## Ca1 Cs2 F6 Mg1 (Fm-3m)
r²SCAN0 results
theoretical bandgap energy: 10.91 eV

## B1 Be1 (R-3m)
DFT-PBE results
theoretical bandgap energy: 0.00 eV

## Ce3Sb (Pm-3m)
DFT-PBE results
theoretical bandgap energy: 0.00 eV

## Zr4CdAl2 (Cmmm)
DFT-r2SCAN results
theoretical bandgap energy: 0.00 eV

## Ca1 P2 Pb1 Se6 (P21)
r²SCAN+rVV10 results
theoretical bandgap energy: 2.29 eV

## SnCl2 (P3)
DFT-HSE06 results
theoretical bandgap energy: 3.75 eV
experimental value: SnCl2 (Pnma): band gap = 3.9 eV

## stannite Cu2MgSnS4
DFT-HSE06 results
theoretical bandgap energy: 1.58 eV
experimental value: band gap = 1.6 eV

## Be1 Si1 Ti1 (Pnma)
DFT-r2SCAN results
theoretical bandgap energy: 0.00 eV

## As1 I1 Sr2 (R-3m)
DFT-HSE06 results
theoretical bandgap energy: 2.18 eV

## Cr4 Ge2 O9 (C2)
r²SCAN+U results
theoretical bandgap energy: 1.02 eV

## Ge1 O1 S2 Sr1 (P212121)
DFT-HSE06 results
theoretical bandgap energy: 4.16 eV
experimental value: band gap = 3.9 eV (298 K, UV-vis diffuse reflectance)

## Hg1 I6 Pt2 (P-1)
DFT-HSE06 results
theoretical bandgap energy: 1.75 eV